BeCdHgSe₃ [P3m1, trigonal] / r2SCAN / bulk modulus: 55 GPa
Mg₄ZrN₄ [P4̄3m, cubic] / PBEsol / volume: 13.1 Å³/atom
ordered In₀.₂Al₀.₈P [R3m, rhombohedral], under uniaxial strain of -3% in the [0001] direction / SevenNet-l3i5 (machine-learned potential) / volume: 21.4 Å³/atom
ordered AlSe₀.₅S₀.₅, two-dimensional (2D) nanosheet, both in-plane lattice constants changed by -1.5% / r2SCAN / ionization energy: 6.33 eV
ordered Mg₀.₅Zn₀.₅O [P4/mmm, tetragonal], under uniaxial strain of -1% in the [100] direction / HSE06 / calculated band gap: 3.70 eV; vs experiment: Mg0.5Zn0.5O (alloy): band gap = 4.5 eV (film)
Ga3AlN2As2 [P3m1], at 10 GPa / PBE / lattice constant a: 3.497 Å / lattice constant c: 11.85 Å / density: 5.478 g/cm³ / mean distance to the nearest neighbour: 2.046 Å / shortest distance from N to its first shell of neighbours: 1.861 Å / longest distance from N to its first shell of neighbours: 2.079 Å
SnSb₂Te₄, two-dimensional (2D) nanosheet, both in-plane lattice constants changed by -0.8% / PBE / electron affinity: 4.19 eV
TlIn3P4 [P3m1] / SevenNet-0 (machine-learned potential) / lowest optical phonon at the zone centre (negative if imaginary): 35.90 cm⁻¹
cubic GeTe / PET-OMat-S (machine-learned potential) (remark: doubtful: it includes the strain energy of another functional's geometry) / formation energy: -0.07 eV/atom; vs experiment: GeTe (R3m): formation enthalpy = -7.8 kcal/mol (298 K)
GaSe [Fm-3m] / r2SCAN+D3(BJ) / volume: 20.0 Å³/atom; vs experiment: GaSe (P63/mmc): volume = 24.24 Å³/atom (diffraction)
Bi₂O₂Te [R3m, rhombohedral], under 8 GPa / HSE06@PBE / calculated smallest direct gap: 0.805 eV
CoPd₃Si₈ [Cmmm, orthorhombic], in the CoNi₃Si₈ lattice / LAK / density of states within about 0.4 eV of the Fermi level: 0.112 states/eV per atom
InBP2 [R3m], +2.4% biaxial strain in the (0001) plane / PET-OMAD-S (machine-learned potential) / energy relative to the unstrained cell: 9.010 meV/atom / mean in-plane stress, positive in tension: 3.277 GPa
AuInO₂ [P4mm, tetragonal] / r2SCAN / density of states within about 0.2 eV of the Fermi level: 0.537 states/eV per atom / mean Fermi velocity: 2.253 10⁵ m/s
tetragonal AgGaS₂ / PBE0@PBE / calculated band gap: 2.66 eV; vs experiment: band gap = 2.73 eV
TaRuCoAl [P4mm, tetragonal], under 2 GPa / MACE-MPA-0 (machine-learned potential) (remark: without LO-TO splitting) / highest zone-center phonon frequency: 345 cm-1